Simulation summary

Formula; Symmetry; System; experiment; Theory; Remark; Result
ZrTi2Si2; I4/mmm, No. 139; -; -; DFT (r2SCAN); -; atomic volume 16.7 Å³ per atom
NiCo2FeSe4; I-42m, No. 121; -; -; DFT (r2SCAN); -; "largest atomic magnetic moment 3.39 Bohr magnetons; magnetisation μ_0M 0.14 T; absolute spin polarisation at the Fermi level 100 %; ferromagnetic stabilization energy relative to the lowest competing magnetic order -80 meV per magnetic atom"
CaCo2Zn3; P6/mmm; -; -; DFT-PBE; -; E_form -0.10 eV per atom
Rb2PdAs2; Cmcm, No. 63; -; -; an optimally tuned hybrid (PBE-based); -; "tuned short-range Fock exchange fraction α 19.4 %; quadratic spread of the Wannier function used to tune the functional 3.74 Å²"
BaMgPoTe; I2_12_12_1, No. 24; -; -; HSEsol; -; calculated electronic band gap 1.85 eV
Pr2O2Te; I4/mmm; -; band gap = 2.6 eV (powder, diffuse reflectance); r2SCAN+rVV10; 4f levels left out; calculated electronic band gap 2.06 eV
murashkoite (iron monophosphide); -; -; volume = 11.80 Å³/atom (diffraction); DFT (r2SCAN); -; atomic volume 11.3 Å³ per atom
Cs2CP2; C2/m, No. 12; -; -; DFT (r2SCAN); -; "mass density 2.98 g/cm3; signed distance to the hull of all other phases (positive above) 164 meV/atom; E_coh per atom 3.44 eV per atom"
KAuS2; Pmmm, No. 47; non-spin-polarized; -; DFT (r2SCAN); -; "modulus of rigidity 10 GPa; E-modulus 27 GPa"
Li3CrCl6; C2/m, No. 12; -; -; r2SCAN+U; -; E_form -1.77 eV per atom
Gd2Be2O5; Cc, No. 9; -; -; DFT-PBE; -; atomic volume 10.8 Å³ per atom
Be3H4F2; C2, No. 5; -; -; hybrid DFT (HSE06); -; calculated electronic band gap 7.50 eV